Formula, Space group, lab value, Method, Result
MgMnBi2, P-3m1, -, r2SCAN, site magnetic moment (max.) 4.00 μ_B; net magnetization 0.39 T; unsigned degree of spin polarisation at EF 40 %; energy gain of the FM state over the most stable alternative spin configuration 38.8 meV per magnetic atom
α-CoSO4, -, "ordered moment 3.3 μB (CrVO4 type, for Co)", r2SCAN+U, site magnetic moment (max.) 2.62 μ_B; net magnetization 0.00 T; energy gain of the FM state over the most stable alternative spin configuration -7 meV per magnetic atom
Mn2V4O13, C2/m, -, r2SCAN+U+rVV10, site magnetic moment (max.) 3.19 μ_B; net magnetization 0.00 T; energy gain of the FM state over the most stable alternative spin configuration -2 meV per magnetic atom
UAu2, P6/mmm, "ordered moment 1 μB (for U, 2 K, magnetometry and neutron diffraction)", r2SCAN, site magnetic moment (max.) 2.39 μ_B; net magnetization 0.00 T; unsigned degree of spin polarisation at EF 0.0 %; energy gain of the FM state over the most stable alternative spin configuration -66 meV per magnetic atom
Sc6IrTe2, P-62m, -, r2SCAN, site magnetic moment (max.) 0.08 μ_B; net magnetization 0.05 T; unsigned degree of spin polarisation at EF 6 %; energy gain of the FM state over the most stable alternative spin configuration 1 meV per magnetic atom
Gd3O4F, R-3m, -, r2SCAN, site magnetic moment (max.) 6.85 μ_B; net magnetization 0.00 T; energy gain of the FM state over the most stable alternative spin configuration -3 meV per magnetic atom
Cs7Fe2F11, Cmmm, -, r2SCAN+U, site magnetic moment (max.) 3.48 μ_B; net magnetization 0.00 T; energy gain of the FM state over the most stable alternative spin configuration -59 meV per magnetic atom
KLa2OsO6, P21/c, -, r2SCAN, site magnetic moment (max.) 1.38 μ_B; net magnetization 0.00 T; energy gain of the FM state over the most stable alternative spin configuration -7 meV per magnetic atom
Eu2NiWO6, I4/m, -, r2SCAN, site magnetic moment (max.) 6.63 μ_B; net magnetization 1.16 T; energy gain of the FM state over the most stable alternative spin configuration -13 meV per magnetic atom
GdFeSi, P4/nmm, saturation moment per atom 2.37 μB (PbFCl type), r2SCAN, site magnetic moment (max.) 7.27 μ_B; net magnetization 1.13 T; unsigned degree of spin polarisation at EF 0.0 %; energy gain of the FM state over the most stable alternative spin configuration -19 meV per magnetic atom
FeRuO3, Pc, -, r2SCAN+U, site magnetic moment (max.) 3.83 μ_B; net magnetization 0.23 T; unsigned degree of spin polarisation at EF 100 %; energy gain of the FM state over the most stable alternative spin configuration -44.7 meV per magnetic atom
TiMn6Ge6, Cmm2, -, r2SCAN, site magnetic moment (max.) 3.92 μ_B; net magnetization 0.95 T; unsigned degree of spin polarisation at EF 23 %; energy gain of the FM state over the most stable alternative spin configuration 21 meV per magnetic atom